Calculations on In2Ca3Sr2N3 [Cmmm] with r2SCAN+rVV10 (remark: the magnetic order is undecided) yield a total magnetic moment per atom of 0.0 μB/atom.
With r2SCAN+rVV10, we obtain for BiSbTe [P3m1] (remark: only rough, in a semimetal) a ratio of the second-largest to the largest principal plasma energy of 1.
With r2SCAN+rVV10, we obtain for AlCsSiSe4 [I-4] a density of 3.91 g/cm^3 and an E_coh per atom of 3.93 eV/atom.
Calculations on HfCaLi2S4 [C2] with r2SCANh yield a computed VBM–CBM gap of 3.0 eV.
With DFT-r2SCAN, we obtain for AlLiS4 [P21/c] a density of 2.55 g/cm^3, a decomposition energy (negative if stable) of 112 meV per atom and an E_coh per atom of 3.70 eV/atom.
Calculations on Rb2C4O8 [C2/m] with HSE06, of the electrons alone, at long wavelengths yield a double refraction of 0.172 and a n of 1.393.
With DFT-HSE06, we obtain for Al2YLaO6 [R32] a computed direct band gap of 6.19 eV.
With DFT-r2SCAN, we obtain for HfAs [Fm-3m] a r2SCAN electron-phonon resistivity at 300 K in the lowest-resistivity direction of 44.01 μΩ-cm, a resistivity anisotropy ρ_max/ρ_min (r2SCAN) of 1, a phonon contribution to the resistivity at 77 K (Ziman formula, r2SCAN meta-GGA) of 10.01 μΩ-cm, a phonon-limited (1/ρ)(dρ/dT) at T = 300 K from r2SCAN of 0.34 % per K, a r2SCAN Drude scattering time τ at 300 K of 2.5 fs and a ħω_p (r²SCAN) of 6.64 eV.
In the lab, MgAl2S4 (Pnma) shows a band gap of 4.33 eV (single crystal, 13 K, optical absorption). With DFT-HSE06, we obtain for magnesium thioaluminate (MgAl2S4) [P63mc] a computed VBM–CBM gap of 3.0 eV.
Calculations on BeRa2Cl6 [Fm-3m] with r2SCAN+rVV10 yield a density of 5.10 g/cm^3, a decomposition energy (negative if stable) of 76 meV per atom and an E_coh per atom of 4.16 eV/atom.
With a calculation of effective masses (r2SCAN on HSE06's structure, without spin-orbit coupling), we obtain for SnHfBa2O6 [Fm-3m] a mean hole effective mass m_h* of 2.02 m0, a m*_DOS,e of 0.39 m0, an effective electron mass m_n* in the direction of lowest mass of 0.39 m0, a heaviest principal electron mass of 0.39 m0, an energy separation to the next conduction band at the CBM of 0.51 eV and a hole DOS mass of 6.73 m0.
With DFT-r2SCAN, we obtain for ordered ZrCd0.5Zn0.5Al2 [P4/mmm] a ρ(300 K) for 8 nm × 8 nm wire from r2SCAN of 24.4 μΩ-cm.
Calculations on cubic antiperovskite Li3HS with r2SCAN+rVV10 yield an E_f of -1.0 eV/atom.
Calculations on Ba2B6O9(OH)4 [P21] with DFT-r2SCAN yield an E_f of -2.4 eV/atom.
With DFT-r2SCAN, we obtain for AgRbF2 [Pmmn] a total magnetic moment per atom of 0.0 μB/atom.
Calculations on GaCuCl4 [P-42c] with r2SCAN+D4 yield a density of 3.18 g/cm^3 and a decomposition energy (negative if stable) of -33 meV per atom.
Experiment gives SrCO3 (Pnma) a highest zone-centre phonon of 1546 cm⁻¹ (298 K, Raman spectroscopy). Calculations on SrCO3 [P63mc] with DFT-r2SCAN yield a maximum zone-center phonon frequency without the nonanalytic correction of 1472 cm⁻¹, a phonon frequency ω of the strongest Raman-active mode with 120 < ω < 400 cm⁻¹ of 151 cm⁻¹, a Raman scattering efficiency of the strongest peak in the 120–400 cm⁻¹ range of 98.4 10⁻⁹ per cm and steradian, a Raman efficiency summed over all non-longitudinal modes between 120 and 400 cm⁻¹ of 142.9 10⁻⁹ per cm and steradian and a Raman area ratio A_peak/A_total (strongest peak within 120–400 cm⁻¹ over full spectrum) of 50 %.
Calculations on Au2PtBa [Cmcm] with DFT-PBE yield a density of 11.84 g/cm^3, a decomposition energy (negative if stable) of 216 meV per atom, an E_coh per atom of 3.78 eV/atom and a density of states at the Fermi level of 0.28 per eV per atom.
Calculations on UBaO2F4 [C2/m] with DFT-r2SCAN yield a computed Kane energy E_P of the lowest direct interband transition of 0.00 eV.
Calculations on NbO4Cl [P21] with DFT-r2SCAN yield an optical dielectric constant of 4.15.
Calculations on Cd2CaAs2 [P-3m1] with a calculation of effective masses (r2SCAN on HSE06's structure, without spin-orbit coupling) yield a minimum eigenvalue of the hole effective-mass tensor of 0.37 m0, a maximum eigenvalue of the hole effective-mass tensor of 0.53 m0, a VB1–VB2 splitting at the VBM of 0.00 eV, a closest approach in energy of the next band to the lowest conduction band in the vicinity of the CBM of 0.27 eV, a smallest separation ΔE_min to the next band for near-edge hole states of 0.00 eV and an average effective mass of the heavier carrier (r2SCAN) of 0.41 m0.
Calculations on La2GeI2 [R-3m] (temperature: 300) with Boltzmann equation in PET-MAD, on a structure that the potential relaxed and DFT didn't yield a coherence fraction κ_C/κ_L at 300 K (MLIP, BTE) of 1 %, a proportion of heat-carrying phonon scattering due to 4-phonon interactions at 300 K (Peierls-Boltzmann equation, machine-learning force field) of 10 % and a phonon mean free path at which the normalized cumulative κ_L reaches 0.5 (BTE with an MLFF, T = 300 K) of 38.8 nm.
With DFT-r2SCAN, we obtain for HfNbB4 [P6/mmm] a total magnetic moment per atom of 0.0 μB/atom.
Calculations on Nb2Ti [P-3m1] with PBEsol with the coupling to phonons yield a Sommerfeld coefficient of 22.98 mJ/(mol K²).
With DFT-r2SCAN, we obtain for PtMoV [P4/mmm] a density of 12.63 g/cm^3, a decomposition energy (negative if stable) of 304 meV per atom, an E_coh per atom of 5.48 eV/atom and a density of states at the Fermi level of 0.91 per eV per atom.
With G0W0 with spin-orbit coupling, we obtain for PbBaS2 [R-3m] a computed VBM–CBM gap of 2.4 eV.
When PtO2 (P-3m1) is measured, the density is 10.2 g/cm³. Calculations on alpha-platinum dioxide [P-3m1] with r2SCAN+D4 yield a density of 10.84 g/cm^3.
With DFT-r2SCAN, we obtain for PbPtY [P-62m] a density of 11.99 g/cm^3, a decomposition energy (negative if stable) of -18 meV per atom, an E_coh per atom of 5.17 eV/atom and a density of states at the Fermi level of 0.38 per eV per atom.
With r2SCAN+rVV10, we obtain for Cs3Ge3SbCl12 [R3m] a static k value of 11.
Calculations on ScCN2F [Pmmm] with DFT-HSE06 yield a total magnetic moment per atom of 0.0 μB/atom.
Calculations on YBa2RbS4 [R-3m] with DFT-r2SCAN yield a density of 3.85 g/cm^3 and an E_coh per atom of 4.72 eV/atom.
With DFT-r2SCAN, we obtain for Zn2GeO4 [Pbam] a maximum eigenvalue of the hole effective-mass tensor of 17.255 m0 and a VB1–VB2 splitting at the VBM of 0.05 eV.